Calculated properties

Within optB88-vdW, AlB2As3 (space group P-6m2) (at 4 GPa) is found to have a density of states within about 0.4 eV of the Fermi level of 0.262 states/eV per atom. Within RPBE, ordered W₀.₅Mo₀.₅SSe (space group R3m) (at 2 GPa) is found to have a calculated smallest direct gap of 1.559 eV. Experiment gives W0.5Mo0.5SSe (alloy, P63/mmc) an optical gap of 1.74 eV (nanostructure, UV-Vis absorbance). Within DFT-PBEsol, SnHfO₄ (space group Cmmm) (at 5 GPa) is found to have a volume of 12 Å³/atom. Within SevenNet-l3i5+D3(BJ) (machine-learned potential), PbCd4S4Se (space group I-4m2) (-3% biaxial strain in the (100) plane) is found to have an energy relative to the unstrained cell of 8.513 meV/atom and a mean in-plane stress, positive in tension of -1.552 GPa. InAs (space group Immm) was studied in PBE+D4, where its elastic Debye temperature equals 237.1 K. Experiment gives InAs (zinc blende, F-43m) a Debye temperature of 247 K. HgZn3S3Se (space group P3m1) was studied in DFT-PBE, where its lowest optical phonon at the zone centre (negative if imaginary) equals 30.22 cm⁻¹. Within SevenNet-l3i5 (machine-learned potential), 3R-InCuO₂ ((112̄0) plane strained biaxially by -0.8%) (remark: without LO-TO splitting) is found to have a top optical phonon of 633 cm-1. Measurements on unstrained InCuO2 (3-layer polytype, R-3m) find a highest zone-centre phonon of 678 cm⁻¹ (powder, Raman). rhombohedral NbKO₃ (space group R3m) was studied in DFT-PBEsol, where its calculated smallest direct gap equals 3.224 eV.